According to PET-OMat-S (machine-learned potential), Zn2SiSe4 (Fd-3m) has a volume of 22 Å³/atom.
At the SevenNet-l3i5 (machine-learned potential) level, Au2MnCa (Fm-3m) shows a volume of 21 Å³/atom.
According to PET-MAD-S 1.6 (machine-learned potential), Hg2MgSSe2 (P-3m1) has a volume of 22 Å³/atom.
At the HSE06 hybrid DFT level, MoK2OCl5 (I4mm) shows a volume of 27 Å³/atom. Experiment gives MoK2OCl5 (Pnma) a volume of 25.21 Å³/atom (diffraction).
At the r2SCAN+D3(BJ) level, tetragonal SrSnO3 (I4/mcm) shows a volume of 13 Å³/atom. Experiment gives SrSnO3 (Pnma) a volume of 13.13 Å³/atom (diffraction).
According to SevenNet-0 (machine-learned potential), Au2CsBr3 (Cmcm) (remark: doubtful: it relaxed to a cell whose proportions differ from the given one's by over 8%) has a volume of 38 Å³/atom.
According to GAM, YbKBr3 (Pm-3m) (-0.75% biaxial strain parallel to (111)) has a volume of 37 Å³/atom.
At the DFT (PBEsol) level, Hg2ZnMgTe4 (I-42m) shows a volume of 33 Å³/atom.
At the rev-vdW-DF2 level, Ti2Ta2S5Se3 (P3m1) (at 3 GPa) shows a volume of 19 Å³/atom.
At the MACE-MPA-0 (machine-learned potential) level, W3CrTa4N4 (I4mm) shows a volume of 12 Å³/atom.
At the SCAN level, YSeH (P-6m2) shows a volume of 17 Å³/atom.
According to SevenNet-0 (machine-learned potential), TiNb2Ba3O9 (P-3m1) has a volume of 14 Å³/atom.
At the MS-B86bl level, MnMgSTe (P4/mmm) (remark: not the ground state) shows a volume of 22 Å³/atom.
At the MACE-MPA-0 (machine-learned potential) level, Nb3Al2 (P4/mbm) (at 10 GPa) shows a volume of 16 Å³/atom.
According to r2SCAN+SOC, Ti3HfP2 (I4mm) has a volume of 15 Å³/atom.
According to vdW-DF, Cu2PtMn (P4/mmm) (at p = 5 GPa) has a volume of 14 Å³/atom.